First-principles data

PET-OMat-S (machine-learned potential) run on monoclinic Co5Ni7 (C2/m, #12) finished: bulk modulus = 184 GPa
HSE06 run on GeZrO3 (R3m) finished: bulk modulus = 120 GPa
PET-MAD-S 1.6+D3(BJ) (machine-learned potential) run on cubic Cs2PbHgCl6 (Fm-3m, #225) finished: bulk modulus = 29 GPa
r2SCAN run on tetragonal B2AsP (P-4m2, #115) finished: bulk modulus = 156 GPa
PBEsol run on cubic Ba2FeH6 (Fm-3m, #225) finished: bulk modulus = 47 GPa
HSE06 run on NaCuI6 (P-1) finished: bulk modulus = 5 GPa
rev-vdW-DF2 run on orthorhombic ScSeCl (Pmmn, #59) finished: bulk modulus = 31 GPa
SevenNet-l3i5 (machine-learned potential) run on rhombohedral HfCoSi (R-3m, #166) finished: bulk modulus = 146 GPa
PBEsol run on NbRuFeIn (F-43m) finished: bulk modulus = 222 GPa
WC run on CdTiGa2 (P4/mmm) finished: bulk modulus = 106 GPa
PET-MAD-S 1.6 (machine-learned potential) run on tetragonal CsNa2PO4 (I-42m, #121) finished: bulk modulus = 51 GPa
vdW-DF2 run on PuTe (Pm-3m) finished: bulk modulus = 44 GPa [measured: PuTe (Fm-3m): bulk modulus 34 GPa (high-pressure X-ray diffraction)]